{"compound": "NbTiO4", "space_group": "No. 65", "method": "MACE-MPA-0 (machine-learned potential)", "V/N [Å³ per atom]": 11.5}
{"compound": "SnSi3", "space_group": "No. 156", "method": "GFN1-xTB (tight binding)", "V/N [Å³ per atom]": 24.1}
{"compound": "fluorite-type germania", "method": "rigid-ion Morse (force field)", "V/N [Å³ per atom]": 8.9, "measured": "GeO2 (P42/mnm): volume 9.20 Å³/atom (diffraction)"}
{"compound": "Ni2IrCoSi8", "space_group": "No. 166", "system": "uniaxially strained by -1% along [0001]", "method": "PET-OMAD-S (machine-learned potential)", "V/N [Å³ per atom]": 13.4}
{"compound": "AlB3N4", "space_group": "No. 25", "system": "under 4 GPa pressure", "method": "DFT (LDA)", "V/N [Å³ per atom]": 9.1}
{"compound": "Sb2As2Se3Te3", "space_group": "No. 6", "method": "DFT (LDA)", "V/N [Å³ per atom]": 27.6}
{"compound": "InGa4Sb5", "space_group": "Cm", "method": "DFT (PBEsol)", "V/N [Å³ per atom]": 29.6}
{"compound": "Al2InAs3", "space_group": "No. 21", "system": "uniaxially strained by -0.8% along [010]", "method": "DFT (PBEsol)", "V/N [Å³ per atom]": 24.4}
{"compound": "VTa2C3", "space_group": "No. 12", "system": "Immm ordering", "method": "DFT (PBEsol)", "V/N [Å³ per atom]": 10.3}
{"compound": "AlCuGeSe4", "space_group": "No. 82", "system": "+1% biaxial strain parallel to (100)", "method": "DFT (PBEsol)", "V/N [Å³ per atom]": 22.9}
{"compound": "fcc indium", "method": "MACE-MPA-0 (machine-learned potential)", "V/N [Å³ per atom]": 27.2, "measured": "In (I4/mmm): volume 26.14 Å³/atom (diffraction)"}
{"compound": "LiFeS2O8", "space_group": "C2/m", "system": "-0.75% biaxial strain in the (100) plane", "method": "SevenNet-l3i5 (machine-learned potential)", "V/N [Å³ per atom]": 12.1}
{"compound": "zinc-blende BeS", "space_group": "F-43m", "method": "DFT (PBEsol)", "V/N [Å³ per atom]": 14.2}
{"compound": "CoCs3Br5", "space_group": "No. 140", "system": "spins antiparallel between neighbouring (101) planes", "method": "DFT (PBEsol)", "V/N [Å³ per atom]": 37.3, "measured": "CoCs3Br5 (I4/mcm): volume 37.39 Å³/atom (diffraction)"}
{"compound": "6R-calcium disilicide", "method": "SevenNet-0 (machine-learned potential)", "V/N [Å³ per atom]": 22.1, "measured": "CaSi2 (P-3m1): volume 22.25 Å³/atom (diffraction)"}
{"compound": "bixbyite-type aluminum oxide", "method": "SevenNet-l3i5 (machine-learned potential)", "V/N [Å³ per atom]": 9.0, "measured": "Al2O3 (R-3c): volume 8.49 Å³/atom (diffraction)"}
{"compound": "MnFeGaAs", "space_group": "P21", "system": "+1.5% biaxial strain in the (010) plane", "method": "PET-OMat-S (machine-learned potential)", "V/N [Å³ per atom]": 13.6}
{"compound": "CsFeSnO4", "space_group": "Imm2", "method": "PBE+U", "V/N [Å³ per atom]": 21.6}
{"compound": "Ba2TiSnO6", "space_group": "P4/mmm", "method": "DFT (PBEsol)", "V/N [Å³ per atom]": 13.4}
{"compound": "CaCu5-type lanthanum pentanickel", "system": "-0.5% biaxial strain parallel to (0001)", "method": "DFT (PBEsol)", "V/N [Å³ per atom]": 13.6, "measured": "unstrained LaNi5 (P6/mmm): volume 14.42 Å³/atom (diffraction)"}
{"compound": "willemite-II silicon nitride", "system": "-1% biaxial strain parallel to (111)", "method": "SevenNet-0 (machine-learned potential)", "V/N [Å³ per atom]": 9.6, "measured": "unstrained Si3N4 (P63/m): volume 10.40 Å³/atom (295 K, diffraction)"}
{"compound": "LaTaO4 (lanthanum tantalate)", "space_group": "No. 115", "method": "MACE-MPA-0 (machine-learned potential)", "V/N [Å³ per atom]": 12.6, "measured": "LaTaO4 (Cmc21): volume 13.72 Å³/atom (diffraction)"}
{"compound": "CuBa2HgO4", "space_group": "No. 123", "system": "+1.5% biaxial strain parallel to (001)", "method": "DFT (PBEsol)", "V/N [Å³ per atom]": 18.1}
{"compound": "AlTaO4 (aluminum tantalate)", "space_group": "No. 119", "system": "-2% biaxial strain parallel to (001)", "method": "DFT (r2SCAN)", "V/N [Å³ per atom]": 11.2, "measured": "unstrained AlTaO4 (C2/m): volume 11.73 Å³/atom (diffraction)"}